Computed values

LiNaSO4 in I-4, tetragonal / TM / volume per atom 13.2 A^3/atom; vs observed: LiNaSO4 (P31c): volume = 11.83 Å³/atom (296 K, diffraction)
SrSn4Se5 in Immm, orthorhombic, -3% uniaxial deformation along [010] / r²SCAN / volume per atom 27.5 A^3/atom
Ag2ThAu2Se4 in C2/m / PET-MAD-S 1.6 (machine-learned potential) / volume per atom 23.2 A^3/atom
Fr5CuO2Po in P4/mmm, tetragonal / GGA-PBEsol / volume per atom 38.9 A^3/atom